First-principles data

N12-SX run on beta-Si3N4 finished: cell volume per atom = 10.3 A^3/atom; vs measured: volume 10.42 Å³/atom (diffraction)
PBEsol run on La2TeS (R3m) finished: cell volume per atom = 28.5 A^3/atom